First-principles data

| Formula | Space group | System | Theory | Remark | Result | lab value |
|---|---|---|---|---|---|---|
| Rh<sub>4</sub>HfLa<sub>2</sub>Ge<sub>3</sub> | P-4m2 | +2% equibiaxial strain in (100) | r2SCAN+rVV10 | - | electronic density of states near the Fermi level (within about 0.2 eV) 0.505 states/eV per atom | - |
| Nb<sub>3</sub>TaAs<sub>4</sub> | P2<sub>1</sub>/m | pressurized to 3 GPa | rev-vdW-DF2 | - | electronic density of states near the Fermi level (within about 0.4 eV) 0.467 states/eV per atom | - |
| SiBi<sub>4</sub>Te<sub>7</sub> | P-3m1 | +1.5% equibiaxial strain in (0001) | HSE06 | - | calculated band gap 0.81 eV | - |
| stibnite Sb2S3 | Pnma | - | HSE06+D3(BJ) | - | calculated band gap 1.83 eV | band gap = 1.7 eV (orthorhombic, 300 K) |
| Fe<sub>3</sub>TiHfP<sub>2</sub> | R3m | - | HSE06 | - | calculated band gap 1.68 eV | - |
| SnMgSe<sub>2</sub> | C2/m | - | HSE06 | - | calculated band gap 0.57 eV | - |
| Ga<sub>2</sub>InBAs<sub>4</sub> | P-4m2 | - | LAK | doubtful: it includes the strain energy of another functional's geometry | formation enthalpy -0.17 eV/atom | - |
| TiSi2O6 | C2 | - | LDA | - | cell volume per atom 13.7 Å³/atom | - |
| CuBaN | C2/c | - | PBEsol | - | cell volume per atom 19.9 Å³/atom | volume = 20.67 Å³/atom (diffraction) |
| NbNiGe<sub>2</sub> | P4/nmm | ↑↓↑↓ spin stacking of (110) planes | PBEsol | doubtful: the average over energy may be far from the value at the Fermi level itself, and can even change the other way | electronic density of states near the Fermi level (within about 0.4 eV) 0.612 states/eV per atom | - |
| Ir<sub>3</sub>Ta | Pmmn | - | PET-OMat-S (machine-learned potential) | - | isotropic shear modulus μ (Hill approximation) 158.8 GPa; E<sub>VRH</sub> 409.2 GPa; frequency of the highest optical mode at Γ in the computed cell 179.6 cm⁻¹; Poisson's ratio ν<sub>H</sub> in the Hill approximation 0.288; longitudinal acoustic velocity (polycrystalline average) 5.074 km/s; transverse wave speed c<sub>T</sub> in a polycrystalline solid 2.768 km/s | - |
| Mn2Fe3Pt5 | P4/mmm | - | r2SCAN | not the ground state | second-order elastic constant C<sub>13</sub> 166.2 GPa; second-order elastic constant C<sub>33</sub> 282.1 GPa; second-order elastic constant C<sub>44</sub> 101.7 GPa; max. atomic spin moment m<sub>s</sub> 4.103 μB; Poisson's ratio ν<sub>H</sub> in the Hill approximation 0.320; longitudinal acoustic velocity (polycrystalline average) 4.611 km/s | - |
| CoNi3Al2 | Pmmm | spins up-up-down | r2SCAN | doubtful | ΔE with respect to the parallel-spin start -3.348 meV per Co atom | - |
| L12 Ir<sub>3</sub>Zr | Pm-3m | pressurized to 2 GPa | PBEsol | - | electronic density of states near the Fermi level (within about 0.2 eV) 0.679 states/eV per atom; ⟨v<sub>F</sub>⟩ 5.246 10⁵ m/s; isotropic shear modulus μ (Hill approximation) 170.5 GPa; E<sub>VRH</sub> 432.3 GPa; second-order elastic constant C<sub>11</sub> 459.3 GPa; second-order elastic constant C<sub>12</sub> 235.4 GPa | - |
| PuSb | Fm-3m | +0.75% biaxial strain in the (001) plane | PBEsol | - | electronic density of states near the Fermi level (within about 0.2 eV) 4.196 states/eV per atom; ⟨v<sub>F</sub>⟩ 0.670 10⁵ m/s; spin polarization near the Fermi level 97.64 %; max. atomic spin moment m<sub>s</sub> 5.010 μB; strain-induced change in total energy 1.905 meV/atom; avg. in-plane stress (+ = tension) 1.353 GPa | PuSb (Fm-3m): ordered moment = 0.75 μB (for Pu, at a low temperature, by neutron diffraction, on a single crystal) |
| Ga<sub>2</sub>Au<sub>2</sub>Pd<sub>3</sub> | C2/m | -2% strain applied along the [001] axis | HSE06 | doubtful: the cells may differ in a second way, such as a distortion that only some of them made, so their differences needn't come from the stated change | electronic density of states near the Fermi level (within about 0.2 eV) 0.271 states/eV per atom; strain-induced change in total energy -2.229 meV/atom; uniaxial stress σ (positive in tension) -0.607 GPa | - |
| MnNa<sub>2</sub>TeO<sub>6</sub> | R3 | FM state | TM | - | hole eff. mass (directional harmonic avg.) 5.058 mₑ; max. atomic spin moment m<sub>s</sub> 2.707 μB | - |
| Ga<sub>2</sub>SiSe | Aem2 | - | HSEsol | doubtful: it includes the strain energy of another functional's geometry | energy relative to the ordered I-42d structure 26.22 meV/atom | - |
| ZrAgZn6 | P4/mmm | - | WC | - | calculated band gap 0.00 eV | - |
| Pd<sub>12</sub>Re | Im-3 | - | r2SCAN | - | electronic density of states near the Fermi level (within about 0.4 eV) 1.116 states/eV per atom; isotropic shear modulus μ (Hill approximation) 54.64 GPa; E<sub>VRH</sub> 148.6 GPa; second-order elastic constant C<sub>11</sub> 255.9 GPa; second-order elastic constant C<sub>12</sub> 137.2 GPa; second-order elastic constant C<sub>44</sub> 51.70 GPa | - |
| GaCu<sub>2</sub>Ti | Fm-3m | - | LDA | - | cell volume per atom 12.6 Å³/atom | - |
| Be<sub>2</sub>Hg<sub>2</sub>MgS<sub>5</sub> | I-4m2 | - | PET-OMat-S (machine-learned potential) | - | isotropic shear modulus μ (Hill approximation) 25.79 GPa; E<sub>VRH</sub> 68.25 GPa; second-order elastic constant C<sub>11</sub> 102.5 GPa; second-order elastic constant C<sub>12</sub> 31.44 GPa; second-order elastic constant C<sub>13</sub> 53.85 GPa; second-order elastic constant C<sub>33</sub> 100.0 GPa | - |
| PdInSn4 | P4/mmm | - | PBEsol | without LO-TO splitting | ω<sub>max</sub>(Γ) 146 cm⁻¹ | - |
| copper germanium sulphide (Cu<sub>2</sub>GeS<sub>3</sub>) | Cm | Imm2 ordering | r2SCAN | - | cell volume per atom 18.3 Å³/atom | - |
| SnPbSeTe | P4/nmm | -0.75% biaxial strain in the (001) plane | r2SCAN+rVV10 | doubtful | refractive index at 589 nm 4.449; optical extinction coefficient at a wavelength of 589 nm 3.211 | - |
| ZnBr3 | C2 | - | PBEsol | - | formation enthalpy -0.81 eV/atom | - |
| Co<sub>6</sub>Hf<sub>2</sub>B | Fm-3m | -0.75% equibiaxial strain in (001) | PBEsol+DMFT | - | max. long-lived d moment (PM state) 0.242 μB; largest instantaneous d-shell moment m<sub>inst</sub> 1.414 μB; quasiparticle mass enhancement 1/Z 1.520 | - |
| Pt<sub>6</sub>CrW | Pmm2 | - | PET-OMat-S (machine-learned potential) | - | isotropic shear modulus μ (Hill approximation) 79.57 GPa; E<sub>VRH</sub> 215.6 GPa; frequency of the highest optical mode at Γ in the computed cell 206.3 cm⁻¹; Poisson's ratio ν<sub>H</sub> in the Hill approximation 0.355; longitudinal acoustic velocity (polycrystalline average) 4.298 km/s; transverse wave speed c<sub>T</sub> in a polycrystalline solid 2.038 km/s | - |
| RhRuMnGe | F-43m | - | PBEsol | - | Poisson's ratio ν<sub>H</sub> in the Hill approximation 0.317; longitudinal acoustic velocity (polycrystalline average) 5.965 km/s; transverse wave speed c<sub>T</sub> in a polycrystalline solid 3.088 km/s; Debye temperature derived from elastic moduli 435.0 K | - |
| ZrSiC<sub>2</sub> | P3m1 | +1.5% (0001) biaxial strain, out-of-plane dimension fixed | r2SCAN | - | mean nearest-neighbour distance 1.980 angstrom; minimum first-shell distance around Si 1.849 angstrom; longest Si–X distance (X = first-shell neighbor) 2.047 angstrom | - |
| Zn<sub>2</sub>Mg<sub>2</sub>S<sub>2</sub>TeSe | Pm | - | PET-OMat-S (machine-learned potential) | - | lowest q = 0 optical phonon frequency ν<sub>opt</sub> (minus sign if imaginary) 45.06 cm⁻¹ | - |
| InAg<sub>3</sub>AuNi | P-6m2 | - | TM | - | formation enthalpy 0.03 eV/atom | - |